(100) Cu2InAlSe4 surface in I-42m, no. 121, 14.2-Å-thick slab; HSE12; calculated smallest valence-to-conduction band gap at the same k-point 1.600 eV
Sc2Se3 (scandium sesquiselenide) in Fddd, no. 70, (001) surface plane, 11.4-Å-thick slab; hybrid DFT (HSE06); calculated smallest valence-to-conduction band gap at the same k-point 2.099 eV [experiment: bulk Sc2Se3 (Fddd): band gap = 2.13 eV]
frankdicksonite (barium difluoride), (110) surface plane, 4.3-Å-thick slab; hybrid DFT (HSE06); calculated smallest valence-to-conduction band gap at the same k-point 7.567 eV [experiment: bulk BaF2 (Fm-3m): smallest direct gap = 11.0 eV (far-UV reflectance)]
PtSSe in R-3m, no. 166, atomically thin sheet, 4-layer; HSE06+D3; calculated smallest valence-to-conduction band gap at the same k-point 1.710 eV
Rb2NaP in P63/mmc, (10-10) surface, 9.1 Å film; DFT (PBEsol) (remark: doubtful: the gap is so narrow that the bands may be crossed or inverted); calculated smallest valence-to-conduction band gap at the same k-point 0.089 eV
InBiS2 in C2/m, (010) surface, 3.7 Å film; HISS; calculated smallest valence-to-conduction band gap at the same k-point 1.245 eV
AsP5 in Cm, no. 8, atomically thin sheet, 1L; sX-LDA; calculated smallest valence-to-conduction band gap at the same k-point 1.257 eV
(110) NH4At surface in P-43m, no. 215, 6.2-Å-thick slab; DFT (PBEsol); calculated smallest valence-to-conduction band gap at the same k-point 2.551 eV
Ag2SiAs2 in I-42d, (110) surface, 12.0 Å film; sX-LDA; calculated smallest valence-to-conduction band gap at the same k-point 1.399 eV
(010) Cs2BaSn2S4 surface in C2/m, no. 12, 4.1-Å-thick slab; DFT (PBEsol); calculated smallest valence-to-conduction band gap at the same k-point 1.412 eV
(10-10) In3P2As surface in P6_3mc, no. 186, 10.9-Å-thick slab; mBEEF; calculated smallest valence-to-conduction band gap at the same k-point 1.150 eV
In2GaTeSe2 in Cm, no. 8; HSE06+D3; calculated smallest valence-to-conduction band gap at the same k-point 1.238 eV